| Formula | Symmetry | Case | Theory | Volume [Å³/atom] | lab value |
|---|---|---|---|---|---|
| SnSTe | #186 | -1% uniaxial strain parallel to [1-100] | HSE06+D3(BJ) | 25.2 | - |
| LaAl2Si2 | #164 | - | LDA | 20.8 | - |
| InAlPSb | #25 | at 1.5 GPa | PET-OMat-S (machine-learned potential) | 27.2 | - |
| mercury telluride | #136 | - | Stillinger-Weber (force field) | 36.3 | HgTe (F-43m): volume 34.01 Å³/atom (diffraction) |
| HfWS2Te2 | #156 | - | LDA | 22.2 | - |
| SrCu2P | I-4m2 | - | r2SCAN | 19.7 | - |
| BaSrAg4Ge2Si2 | #38 | +3% equibiaxial strain in (001) | PBEsol | 21.5 | - |
| Na2ScSbTe4 | #10 | - | MS-B86bl | 31.1 | - |
| rhombohedral erbium oxyfluoride | - | - | r2SCAN | 12.9 | - |
| Ge4SnSe3Te2 | #160 | - | PET-OMAD-S (machine-learned potential) | 24.4 | - |
| Cd5Ag | P-6m2 | - | PET-OMAD-S (machine-learned potential) | 19.7 | - |
| TiIrCu | Cmcm | at 5 GPa | HSE06 | 13.6 | - |